Simulation summary

We ran PW91 on AlNaSi [#129] (remark: doubtful) and found that its DOS within ~0.2 eV of E<sub>F</sub> is 0.130 states/eV per atom.

We ran r²SCAN on awaruite (Ni<sub>3</sub>Fe) and found that its Debye temperature Θ<sub>D</sub> from the average sound velocity is 521.7 K. Experimentally, Ni3Fe (phase not stated) has a Debye temperature of 400 K (calorimetric, approximate value, specific heat).

We ran r²SCAN on NiCoCsF<sub>6</sub> [#74] and found that its magnetic moment is 0.22 Bohr magnetons per atom.

We ran SCAN on GaIn<sub>5</sub>NAs<sub>5</sub> [#8] (uniaxial strain ε = +1.5% along [001]) and found that its volume per atom is 24.9 Å³ per atom.

When CuPdCoFe [#47] (biaxially strained by -1.5% in the (001) plane) is calculated with EAM (force field) (remark: doubtful: it relaxed to a cell whose proportions differ from the given one's by over 8%), the volume per atom is 12.4 Å³ per atom.

When Nb<sub>2</sub>S<sub>5</sub> [#25] is calculated with revTPSS, the calculated E<sub>g</sub> is 0.00 eV.

When CuAu-ordered Ga<sub>2</sub>PAs (biaxially strained by -2% in the (001) plane) is calculated with PBEsol, the strain along the (001) plane normal is 1.763 %.

We ran MACE-MPA-0 (machine-learned potential) on MgPbO<sub>2</sub> [#129] (remark: doubtful: it relaxed to a cell whose proportions differ from the given one's by over 8%) and found that its formation energy is -1.72 eV per atom.

We ran GW (G₀W₀@PBE) on TiZrO<sub>4</sub> [#115] (under an applied pressure of 12 GPa) and found that its calculated minimum direct band gap is 4.035 eV. In experiments on TiZrO4 (alloy, Pbcn) at ambient pressure, the band gap is 3.65 eV (diffuse reflectance at room temperature).

When PtFe<sub>7</sub> [#229] is calculated with MACE-MPA-0 (machine-learned potential), the formation energy is -0.02 eV per atom.

We ran WC on NbVCN [#160] (biaxially strained by -1.6% in the (0001) plane) and found that its DOS within ~0.2 eV of E<sub>F</sub> is 0.418 states/eV per atom and its mean Fermi velocity ⟨v<sub>F</sub>⟩ is 4.736 10⁵ m/s.

When NbSiC<sub>2</sub> [#115] is calculated with PET-OMat-S (machine-learned potential), the shear modulus (VRH average) is 43.62 GPa, the isotropic Young's modulus in the Voigt–Reuss–Hill (VRH) scheme is 121.3 GPa, the single-crystal elastic constant C11 is 295.9 GPa, the single-crystal elastic constant C12 is 91.91 GPa, the single-crystal elastic constant C13 is 147.8 GPa and the single-crystal elastic constant C33 is 301.2 GPa.